Computed values

Nb3W3C2N4 in Cm, +2.25% biaxial (001) strain at constant perpendicular cell length by r²SCAN -> mean nearest-neighbour distance 2.193 Å, minimum distance from N to its nearest neighbors 2.186 Å, longest N–neighbour distance in the first coordination sphere 2.301 Å
NbW3S8 in P-6m2, under uniaxial strain of +2% in the [0001] direction, other dimensions fixed by PBEsol -> average DOS within approximately ±0.4 eV of the Fermi level 0.188 states/eV per atom
TaAs in P6_3/mmc by r²SCAN -> average DOS within approximately ±0.2 eV of the Fermi level 0.326 states/eV per atom, average Fermi velocity 3.767 10⁵ m/s, relative energy E_rel (reference: I41md structure) 104.8 meV atom⁻¹
Rb3Na2Br5 in I4/mmm, +4.5% biaxial strain in the (001) plane, other dimensions held by HSE06 -> calculated band gap Eg 4.8 eV
Sr2ZrTiO6 in I4/m, +0.75% equibiaxial strain in (001) by optB88-vdW -> calculated band gap Eg 2.6 eV
HfZr3Se8 in P-3m1 by PBE+D3(BJ) (remark: doubtful: the gap is so narrow that the bands may be crossed or inverted) -> calculated minimum direct band gap 0.246 eV
In5AlN6 in P31m by PBEsol -> cell volume per atom 15 Å³ per atom
4H-SiC in P6_3mc, +4.5% biaxial (0001) strain at constant perpendicular cell length by PBE (remark: without LO-TO splitting) -> highest Γ-point phonon frequency 847 cm^-1; vs measured: unstrained SiC (3C (zinc blende), F-43m): highest zone-centre phonon 797.5 cm⁻¹ (292 K, FTIR reflectance)
ZrTiSiGe in Pmm2 by PBEsol -> lattice parameter a 3.768 Å, b-axis length 3.820 Å, cell parameter along the c axis 4.586 Å, density 6.033 g cm⁻³, mean nearest-neighbour distance 2.683 Å, minimum distance from Ge to its nearest neighbors 2.683 Å
RhAl3 in Pm-3m by rev-vdW-DF2 -> elastic stiffness constant C44 39.29 GPa, VRH Poisson's ratio 0.357, longitudinal sound speed in the polycrystalline material 6.056 km s⁻¹, polycrystalline transverse sound velocity 2.858 km s⁻¹, Debye temperature from elastic wave velocities 392.7 K
ScNi6AsP3 in P-6m2, -1.2% uniaxial strain along [0001] by PET-OMAD-S (machine-learned potential) -> strain energy Es 0.956 meV atom⁻¹, uniaxial stress (+ tensile, − compressive) -2.280 GPa
Sn2ZrTiO6 in R3m by PW91 (remark: doubtful: it includes the strain energy of another functional's geometry) -> ΔEf -2.4 eV per atom
cubic perovskite SrNbO3, under uniaxial strain of -3% in the [001] direction, other dimensions fixed by PET-OMAD-S (machine-learned potential) -> strain energy Es 14.65 meV atom⁻¹, uniaxial stress (+ tensile, − compressive) -12.88 GPa
Ag3Cu3Sn2 in R3m by revTPSS -> average DOS within approximately ±0.2 eV of the Fermi level 0.239 states/eV per atom
Ta3N5 in Cmcm, -1.6% biaxial strain in the (001) plane by PBE -> lattice parameter a 3.844 Å, b-axis length 10.15 Å, cell parameter along the c axis 10.48 Å, density 9.960 g cm⁻³, mean nearest-neighbour distance 1.988 Å, minimum distance from N to its nearest neighbors 1.945 Å; vs measured: Ta3N5 (Cmcm): a = 3.886, b = 10.212, c = 10.262 Å (diffraction, on the paper's own axes); unstrained Ta3N5 (Cmcm): density 9.85 g/cm³
MgCu2 in I4/mmm, -1.5% uniaxial strain along [100] by WC -> cell volume per atom 14 Å³ per atom; vs measured: unstrained MgCu2 (Fd-3m): volume 14.42 Å³/atom (diffraction)